Simulation summary

Q: What does vdW-DF-cx give for half-Heusler MnPtSb?
A: The density of states within about 0.2 eV of the Fermi level is 0.286 states/eV per atom, the mean Fermi velocity is 7.389 10⁵ m/s, the spin polarisation near the Fermi level is 71.16 % and the largest spin moment on one atom is 3.876 μB.
When it is measured, the ordered moment is 4.02 μB (for Mn, the spin part alone, by x-ray magnetic circular dichroism).